Calculated properties

HSE06 gives orthorhombic Mg2AgGaS4 in Fmm2 a cell length a of 8.117 Å, a cell length b of 8.119 Å, a c of 10.76 Å, a ρ of 3.319 g/cm^3, an average distance from each atom to its closest neighbor of 2.361 Å and an average nearest-neighbor distance around Ga (CN = 4) of 2.283 Å.
r2SCAN gives orthorhombic Pd2B in Pnnm a cell length a of 4.714 Å, a cell length b of 5.143 Å, a c of 3.152 Å, a ρ of 9.719 g/cm^3, an average distance from each atom to its closest neighbor of 2.112 Å and an average nearest-neighbor distance around Pd (CN = 3) of 2.121 Å. Experiment gives it a = 4.692, b = 5.127, c = 3.11 Å (diffraction, on the paper's own axes) and a density of 9.93 g/cm³ (orthorhombic, theoretical density from lattice).
r2SCAN gives Al substituting for Ge (AlGe) (site 2 of 2) in orthorhombic La5Ge2Te in Fmmm (1 in 8) a cell length a of 11.99 Å, a cell length b of 11.78 Å, a c of 13.93 Å, a mean dopant-site bond length (CN = 9) of 3.212 Å and a ΔV_atom/V_atom of 0.194 %.
r2SCAN predicts that Zn substituting for Pt (next to 4 Cu and 8 Pt) in Pt6CuSb in P4/mmm (1 in 24) has a cell length a of 3.946 Å, a c of 7.936 Å, a mean dopant-site bond length (CN = 12) of 2.727 Å and a ΔV_atom/V_atom of -0.329 %.
r2SCAN predicts that Cu substituting for Rh (CuRh) (site 3 of 3) in trigonal Ru5Rh3Pt2 in P3m1 (16.7% Cu) has a cell length a of 2.716 Å, a c of 21.73 Å, a mean dopant-site bond length (CN = 12) of 2.680 Å and a ΔV_atom/V_atom of -0.576 %.
r2SCAN gives Ti substituting for Mn (TiMn) in cubic MnNi7 in Fm-3m (1 in 4) a cell length a of 7.036 Å, a mean dopant-site bond length (CN = 12) of 2.494 Å and a ΔV_atom/V_atom of 0.535 %.
PBEsol predicts that Eu substituting for Sr (EuSr) in trigonal ordered Sr0.5Ca0.5AuSn in P-3m1 (1 in 6) has a cell length a of 4.774 Å, a c of 7.442 Å, a mean dopant-site bond length (CN = 14) of 3.500 Å and a ΔV_atom/V_atom of -0.747 %.
PBEsol gives rhombohedral Ca3Ni8In in R3m a cell length a of 4.944 Å and a c of 24.31 Å.
r2SCAN predicts that triclinic In6CN2 in P-1 has a cell length a of 3.462 Å, a cell length b of 6.078 Å, a c of 7.815 Å, a ρ of 7.776 g/cm^3, an average distance from each atom to its closest neighbor of 2.353 Å and an average nearest-neighbor distance around N (CN = 6) of 2.389 Å.
r2SCAN gives AgAl5 in P3m1 a cell length a of 2.853 Å and a c of 27.54 Å.
r2SCAN gives Ba substituting for Ca (BaCa) (site 3 of 5) in tetragonal SrCa11 in P4/mmm (1 in 22) a cell length a of 5.688 Å, a c of 16.74 Å, a mean dopant-site bond length (CN = 12) of 4.038 Å and a ΔV_atom/V_atom of 1.892 %.
HSE06 gives Na substituting for Li (NaLi) in orthorhombic Cs2LiPO4 in Cmc2_1 (1 in 4) a cell length a of 5.892 Å, a cell length b of 12.31 Å, a c of 8.183 Å, a mean dopant-site bond length (CN = 4) of 2.213 Å and a ΔV_atom/V_atom of 2.261 %.